Computed values

Al₂Ga₃InN₆ (P-4m2) was studied in PBE, where its cell length a equals 3.236 Å, its unit cell dimension c equals 13.77 Å, its density equals 5.320 g/cm³, its mean NN distance equals 1.960 Å, its minimum distance from In to its nearest neighbors equals 2.144 Å and its first-shell In bond distance (max.) equals 2.144 Å.

NbTaCSi (R3m) was studied in PBEsol, where its electronic density of states near the Fermi level (within about 0.2 eV) equals 0.669 states/eV per atom and its mean carrier speed at the Fermi energy equals 4.899 10⁵ m/s.

In the lab, unstrained LiO (P63/mmc) shows a volume of 8.37 Å³/atom (diffraction). Föppl-structure LiO (under uniaxial strain of +0.5% in the [11-20] direction) was studied in PET-MAD-S 1.6 (machine-learned potential), where its volume per atom equals 7.9 Å³/atom.

Within GW (G₀W₀@LDA), ordered CsBr₀.₅Cl₀.₅ (P4/mmm) is found to have a theoretical smallest valence-to-conduction band gap at the same k-point of 7.023 eV.

LiSbS₂ (I4₁/amd) (at a pressure of 4 GPa) was studied in LDA (remark: doubtful: it includes the strain energy of another functional's geometry), where its enthalpy relative to the Pmmm phase equals -329.1 meV atom⁻¹.

When SnO2 (P42/mnm) is measured, the band gap is 3.6 eV (n-type). anatase-type SnO₂ (I4₁/amd) was studied in AM05, where its theoretical smallest valence-to-conduction band gap at the same k-point equals 1.534 eV.

RuCu₂Ti₃ (Pmmn) was studied in MACE-MPA-0 (machine-learned potential), where its formation energy per atom equals -0.20 eV atom⁻¹.

ordered W₀.₅Mo₀.₅PI (P-6m2) was studied in PBE+D3(BJ), where its volume per atom equals 19.7 Å³/atom.

A sheet of MoTaS₄ was studied in PBE, where its electron work function equals 5.97 eV.

Within r²SCAN+rVV10, Zn3GeO4 (R3m) (+0.5% biaxial strain in the (0001) plane) is found to have a cell length a of 3.307 Å, a unit cell dimension c of 30.75 Å, a density of 5.692 g/cm³, a mean NN distance of 1.968 Å, a minimum distance from Ge to its nearest neighbors of 1.939 Å and a first-shell Ge bond distance (max.) of 1.997 Å.

ordered HfSn₀.₅Si₀.₂₅Ge₀.₂₅O₄ (P-4m2) (under uniaxial strain of +0.8% in the [110] direction) was studied in r2SCAN, where its mean transverse strain ε_trans equals -0.318 %.

ScSbSe₃ (Pnma) was studied in PET-OMat-S+D3(BJ) (machine-learned potential), where its polycrystalline shear modulus in the Voigt-Reuss-Hill approximation equals 27.25 GPa, its Hill-averaged Young's modulus equals 69.60 GPa and its isotropic Poisson ratio (VRH) equals 0.277.

Within PET-MAD-S 1.6 (machine-learned potential), InTlMg₁₀ (C2) is found to have a lowest q = 0 optical phonon frequency ν_opt (minus sign if imaginary) of 50.83 cm^-1.

Within LDA, Ru (Fm-3m) is found to have a density of states at the Fermi level of 1.050 states/eV per atom and a mean carrier speed at the Fermi energy of 6.943 10⁵ m/s.

Within PBE, ZnCu₄ (P-6m2) (+1.8% [0001]/[11-20] shear strain) is found to have an electronic density of states near the Fermi level (within about 0.2 eV) of 0.302 states/eV per atom, an E_strain of 0.237 meV atom⁻¹ and a shear stress component of 0.447 GPa.

HfSnTi2O8 (P2) was studied in PET-OMat-S (machine-learned potential), where its B0 equals 171 GPa.

Within LDA, SnGeSi4O12 (C2) is found to have a theoretical smallest valence-to-conduction band gap at the same k-point of 3.724 eV.

Within PBEsol, Al₅GaP₃As₃ (P3m1) ((0001) in-plane biaxial strain of -1%) is found to have a static dielectric constant ε0 of 11.4.

Ti₅SiN₈ (F-43m) ((001) in-plane biaxial strain of +2%) was studied in r2SCAN, where its theoretical bandgap equals 0.61 eV.

Within SevenNet-0 (machine-learned potential), Co2CO (P-6m2) is found to have an elastic stiffness c44 of 13.50 GPa and an isotropic Poisson ratio (VRH) of 0.450.

Fe₂Mn₃NaO₈ (R3m) (at a pressure of 3 GPa) was studied in PBEsol, where its magnetic moment equals 0.86 μ_B/atom.

Within PBE+D3(BJ), ordered In₀.₁₂₅Ga₀.₈₇₅Se₀.₈₇₅S₀.₁₂₅ (P3m1) (under uniaxial strain of -1% in the [11-20] direction) is found to have an average electron effective mass of 0.12 mₑ.

Hf2N2O (P-3m1) was studied in SevenNet-0 (machine-learned potential) (remark: doubtful: the cell is unstable against strain in DFT), where its elastic stiffness c11 equals 319.1 GPa, its elastic stiffness c12 equals 209.2 GPa, its elastic stiffness c13 equals 154.5 GPa, its elastic stiffness c33 equals 178.4 GPa and its elastic stiffness c44 equals 71.81 GPa.

CoPdCaP₂ (I-4m2) was studied in PBE, where its volume per atom equals 15.6 Å³/atom.

Ti₄Zr₃N₇ (C2/m) (under uniaxial strain of +0.8% in the [001] direction) was studied in r²SCAN+SOC, where its theoretical bandgap equals 0.00 eV.

Measurements on SnFe3 (P63/mmc) find a net moment of 1.7 μB/atom (at 2 K, by SQUID magnetometry, on a single crystal). SnFe₃ (Fm-3m) was studied in PBE, where its magnetic moment equals 1.62 μ_B/atom.

Within PW91, Cs4SnTeS3 (Cm) (Cm order with 50% unlike pairs) (remark: doubtful: it includes the strain energy of another functional's geometry) is found to have a ΔE relative to the R3m configuration of 0.046 meV atom⁻¹.

Co₆Fe₆Er₂P₇ (P-6) was studied in PBE, where its volume per atom equals 11.9 Å³/atom.

Within MACE-MPA-0 (machine-learned potential), LaScSi2O7 (C2) is found to have a volume per atom of 13.1 Å³/atom.

Pb₃Se₂Te (P-6m2) was studied in PBEsol, where its theoretical smallest valence-to-conduction band gap at the same k-point equals 0.717 eV.

Measurements on HAlO2 (boehmite, orthorhombic, Cmc21) find a highest zone-centre phonon of 3290 cm⁻¹ (powder, 300 K, FTIR). Within PBEsol, diaspore (HAlO₂) (remark: without LO-TO splitting) is found to have a highest optical phonon frequency at Γ of 2594 cm^-1.

ZrN (F-43m) was studied in PBEsol, where its electronic density of states near the Fermi level (within about 0.2 eV) equals 0.347 states/eV per atom and its mean carrier speed at the Fermi energy equals 6.692 10⁵ m/s.